We ran r2SCAN meta-GGA on orthorhombic Hf₂W₃NiSi₃ (space group Amm2) and found that its formation energy per atom is -0.51 eV/atom.
When orthorhombic LiHf₂N₃ (space group Cmcm) is calculated with HSE06 hybrid DFT, the theoretical smallest direct band-gap energy Eg,dir is 1.82 eV and the ρ is 8.45 g/cm³.
When orthorhombic TlBaI₃ (space group Cmcm) is calculated with r2SCAN+rVV10, the net magnetization is 0.00 μ_B/atom.
When monoclinic LiTh₂BN₄ (space group Cm) is calculated with the learned potential PET-MAD, at its own relaxed structure and not DFT's, the MLIP-relaxed volume is 14.13 Å^3/atom, the MLIP formation energy of the MLIP-relaxed structure is -1.473 eV/atom and the ML-potential energy above competing phases at the potential's own optimised structure is 87 meV per atom.
When Li4Ca3Si4 (space group Immm) is calculated with isotropic Eliashberg theory in PBEsol, the superconducting critical temperature Tc from the isotropic Eliashberg equations is 5.3 K.
We ran r2SCAN+rVV10 on orthorhombic NaLiI₂ (space group Pmc2₁) and found that its ρ is 3.16 g/cm³, its energy relative to the most stable decomposition products is 60 meV per atom and its E_coh is 2.77 eV/atom.
We ran r2SCAN meta-GGA on orthorhombic BaEuSiO₄ (space group Pnma) (remark: the magnetic order is undecided) and found that its maximum local moment m_max is 6.74 Bohr magnetons, its saturation magnetisation μ_0M_s is 0.75 T and its magnetic energy difference ΔE = E_other − EFM (lowest-energy other order) is 1 meV per magnetic atom.
When monoclinic Cs₃GaS₃ (space group C2/m) is calculated with HSE06 hybrid DFT, the theoretical electronic band gap is 3.64 eV.
When α-TiNBr (space group Pmmn) is calculated with HSE06 hybrid DFT, the theoretical electronic band gap is 1.58 eV.
When orthorhombic SrOsO₃ (space group Pnma) is calculated with r2SCAN meta-GGA, the ωp,mid/ωp,max (principal values) is 0.95 and the redness minus yellowness (a* − b*) is -2.
We ran r2SCAN meta-GGA on cubic Ba₂NbMoO₆ (space group Fm3̄m) (no spin) and found that its ρ is 6.89 g/cm³, its E_coh is 6.19 eV/atom and its N(EF) is 0.391 per eV per atom.
When BaHfN2 (P4/nmm) is measured, the band gap is 2.17 eV (polycrystal, optical absorption edge). When tetragonal BaHfN₂ (space group P4/nmm) is calculated with HSE06 hybrid DFT, the theoretical electronic band gap is 2.24 eV.
We ran r2SCAN+rVV10 on tetragonal K₂SrCl₄ (space group I4̄2d) and found that its frequency of the lowest-lying optical mode is 62 cm⁻¹ and its highest phonon frequency is 238 cm⁻¹.
When orthorhombic AsTe₂O₆F (space group Pmn2₁) is calculated with r2SCAN+D4, the total (electronic + ionic) dielectric constant is 15.1.
We ran r2SCAN meta-GGA on tetragonal HgZnGeS₄ (space group I4̄) and found that its formation energy per atom is -0.51 eV/atom.
As measured, CoO (Fm-3m) has a density of 6.45 g/cm³ (fcc). When rock-salt CoO is calculated with r2SCAN+U, the ρ is 6.43 g/cm³ and the energy relative to the most stable decomposition products is -86 meV per atom.
We ran r2SCAN+rVV10 on orthorhombic Mg₂SnSe₄ (space group Pnma) and found that its ρ is 4.59 g/cm³, its energy relative to the most stable decomposition products is 11 meV per atom and its E_coh is 3.58 eV/atom.
When LiLa2CuO4 (space group P4/mmm) is calculated with r2SCAN meta-GGA, the formation energy per atom is -2.67 eV/atom.
We ran r2SCAN+rVV10 on rhombohedral TlMg₂SbTe₄ (space group R3̄m) and found that its net magnetization is 0.00 μ_B/atom.
As measured, ZnIn2Te4 (phase not stated) has a smallest direct gap of 1.87 eV (300 K, unpolarized reflection). When tetragonal ZnIn₂Te₄ (space group I4̄2m) is calculated with HSE06 hybrid DFT, the theoretical smallest direct band-gap energy Eg,dir is 1.45 eV.
We ran DFT (PBE) on orthorhombic La₃Ga (space group Cmcm) and found that its smallest unscreened plasma frequency for any polarisation direction is 2.18 eV, its largest principal value of the plasma frequency tensor is 2.71 eV, its root mean square Fermi velocity is 2.13 10⁵ m/s, its ρλ product is 19.2 10⁻¹⁶ Ω m², its ρλ figure of merit along the optimum axis is 15.7 10⁻¹⁶ Ω m² and its ρ × λ (worst-case axis) is 22.7 10⁻¹⁶ Ω m².
When α-B2O3 (space group P3121) is calculated with r2SCAN meta-GGA, the highest zone-centre vibrational wavenumber excluding the longitudinal-optical (LO) shift is 1476 cm⁻¹, the dS/dΩ of the strongest Raman line with ω > 50 cm⁻¹ is 18.4 10⁻⁹ per cm and steradian, the total Raman efficiency S_tot for shifts above 50 cm⁻¹ without LO lines is 95.9 10⁻⁹ per cm and steradian and the integrated intensity of the strongest Raman peak relative to the total above 50 cm⁻¹ (LO modes excluded) is 19 %.
We ran HSE06 hybrid DFT on Ba2ZnMoO6 (space group P4/mmm) and found that its theoretical electronic band gap is 0.00 eV.
We ran r2SCAN+rVV10 on BaHg2O2 (space group C2/m) and found that its dn_avg/dP is 82.88 10⁻³ per GPa, its maximum stress-optic coefficient is 96.15 per TPa, its highest AO figure of merit for longitudinal acoustic waves is 288.18 10⁻¹⁵ s³/kg and its maximum Brillouin figure of merit n⁷p²/(ρv) is 1596 10⁻⁹ m² s/kg.
We ran r2SCAN+rVV10 on LaBi2O3 (space group P-3m1) and found that its formation energy per atom is -2.07 eV/atom.
We ran r2SCAN+rVV10 on triclinic NbS₂ICl (space group P1̄) (remark: without LO-TO splitting) and found that its highest phonon wavenumber at q = 0 (without LO–TO splitting) is 588 cm⁻¹.
When MoS3 (space group P-1) is calculated with HSE06+D3, the ρ is 4.07 g/cm³ and the energy relative to the most stable decomposition products is 280 meV per atom.
We ran phonons alone in r2SCAN, at 300 K on YCu2Si2 (space group I4/mmm) and found that its mean free path of conduction electrons at 300 K with the r2SCAN meta-GGA is 17.7 nm.
We ran r2SCAN meta-GGA on NaTaN2 (space group Cm) and found that its mean atomic volume is 11.9 Å^3/atom.
We ran PBEsol, quasi-harmonic to first order on NiAs-type NiPb and found that its direction-averaged linear CTE at 300 K from PBEsol is 14.4 ×10⁻⁶ K⁻¹, its linear thermal expansivity α averaged from 300 K to 1000 K using the PBEsol functional is 14.9 ×10⁻⁶ K⁻¹, its mode-averaged Grüneisen parameter at 300 K calculated with the PBEsol functional is 2.01 and its (∂P/∂T)_V at 300 K from PBEsol is 4.43 MPa/K.
We ran anisotropic Eliashberg theory in PBEsol on Ba2CuS2Br2 (space group I4/mmm) and found that its superconducting critical temperature Tc (anisotropic Migdal–Eliashberg) is 0.0 K.
We ran the learned potential PET-MAD, at its own relaxed structure and not DFT's on hexagonal KLiO₂ (space group P6₃/mmc) and found that its V0 (MLIP-relaxed structure) is 12.65 Å^3/atom, its MLIP formation energy (MLIP-relaxed structures) is -1.334 eV/atom and its energy relative to competing phases from a machine-learning potential at its own optimized geometries is 47 meV per atom.